Simulation summary

At the PBEsol+D3(BJ) level, a sheet of BiSbTe3 (R3m) (1 layer) shows an electron affinity of 4.35 eV.
According to rVV10, the (11-20) surface plane of CuPt-type In0.5Al0.5P (film 12.1 angstroms in thickness) has an electron affinity of 4.21 eV.
At the MS2 level, the (001) surface plane of B1 RbCl (film 16.7 angstroms in thickness) shows an electron affinity of 0.83 eV. Experiment gives RbCl (Fm-3m) an electron affinity of 0.5 eV (film, photoelectric yield with synchrotron radiation).
According to PBEsol+D3(BJ), the (10-10) surface of wurtzite AlN (P63mc) (10.8 Å film) has an electron affinity of 3.01 eV. When AlN (wurtzite, P63mc) is measured, the electron affinity is 1.9 eV (298 K).
According to r2SCAN, a sheet of Sb8TeS11 (remark: doubtful) has an electron affinity of 4.05 eV.
At the vdW-DF-C09 level, the (11-20) surface of Al2PAs (P3m1) (5.9 Å film) shows an electron affinity of 4.39 eV.
According to r2SCAN, the (110) surface of Na2S (Fm-3m) (20.3 Å film) has an electron affinity of 1.84 eV.
At the r2SCAN level, the (100) surface plane of chalcostibite CuSbS2 (film 12.0 angstroms in thickness) shows an electron affinity of 4.79 eV. Measurements on CuSbS2 (Pnma) find an electron affinity of 3.43 eV (XPS).